| crystal | space group | system | theory | remark | formation energy per atom [eV/atom] | experiment |
|---|---|---|---|---|---|---|
| Sr2CrO4Cl | Pbcm | - | r²SCAN | doubtful: it includes the strain energy of another functional's geometry | -2.79 | - |
| rhombohedral manganese selenophosphate | R-3, no. 148 | - | rev-vdW-DF2 | not the ground state | -0.20 | - |
| orthorhombic Pd4 Pt2 Si3 | Amm2, no. 38 | - | SevenNet-l3i5 (machine-learned potential) | - | -0.71 | - |
| tetragonal La3 P1 Te2 | I4/mmm, no. 139 | - | GGA-PBEsol | - | -1.61 | - |
| monoclinic ordered Al0.4In0.4Ga0.2As0.4Sb0.6 | Pm, no. 6 | - | GGA-PBE | doubtful: it includes the strain energy of another functional's geometry | -0.20 | - |
| epsilon-dititanium nitride | - | - | DFT-LDA | doubtful: it includes the strain energy of another functional's geometry | -1.78 | formation enthalpy -397.4 kJ/mol (handbook value quoted as experimental) |
| orthorhombic vanadium(IV) oxide | Pnma, no. 62 | - | GGA-PBEsol | - | -2.43 | VO2 (P21/c): formation enthalpy -172 kcal/mol, or -2.486 eV/atom (298 K) |
| rhombohedral ordered Sc0.5In0.5N | R-3m, no. 166 | - | GGA-PBEsol | - | -0.94 | - |
| monoclinic zirconium(IV) oxide | - | - | GGA-PBE | - | -3.42 | formation enthalpy -258.5 kcal/mol (monoclinic, 298 K) |
| monoclinic Si6 Ta1 V1 Zr1 | P2, no. 3 | - | MS2 | doubtful: it includes the strain energy of another functional's geometry | -0.34 | - |
| hexagonal ordered In0.5Ga0.5Se | P6_3mc, no. 186 | - | PBE+D3 | doubtful: it includes the strain energy of another functional's geometry | -0.54 | - |
| monoclinic As1 Sb3 Ta5 | Cm, no. 8 | - | revPBE | doubtful: it includes the strain energy of another functional's geometry | -0.14 | - |
| orthorhombic ordered Hf0.5Zr0.5N | Pmmn, no. 59 | - | GGA-PBEsol | - | -1.93 | - |
| NaH4PO5 | P21/m | - | SCAN | doubtful: it includes the strain energy of another functional's geometry | -1.74 | NaH4PO5 (Pna21): formation enthalpy -438.1 kcal/mol (298 K) |
| VWN2 | Pmm2 | - | SCAN | doubtful: it includes the strain energy of another functional's geometry | -0.80 | - |
| monoclinic S2 Se4 Sn3 | Cm, no. 8 | free-standing 2D crystal, 1L nanosheet | PBE+D3(BJ) | - | -0.32 | - |
| monoclinic Co4 Cu1 Ir1 Mo1 W1 | Pm, no. 6 | - | PET-OMat-S (machine-learned potential) | - | -0.02 | - |
| trigonal Al3 Ga1 N3 P1 | P3m1, no. 156 | - | revPBE | doubtful: it includes the strain energy of another functional's geometry | -0.74 | - |
| Na2AlGaF8 | Amm2 | - | GGA-PBEsol | - | -3.03 | - |
| monoclinic Ge1 O6 Ti2 | C2, no. 5 | - | DFT-LDA | doubtful: it includes the strain energy of another functional's geometry | -2.77 | - |
| orthorhombic ordered BaSi1.5Ge0.5 | Imm2, no. 44 | - | PBE+D3 | doubtful: it includes the strain energy of another functional's geometry | -0.37 | - |
| wurtzite gallium monophosphide | P6_3mc, no. 186 | - | GGA-PBEsol | - | -0.40 | GaP (F-43m): formation enthalpy -101 kJ/mol, or -0.523 eV/atom |
| orthorhombic Mo1 Si6 W2 | C222, no. 21 | - | GGA-PBE | - | -0.33 | - |
| monoclinic ordered AlAs0.2Sb0.2P0.6 | Pm, no. 6 | - | GGA-PBE | doubtful: it includes the strain energy of another functional's geometry | -0.48 | - |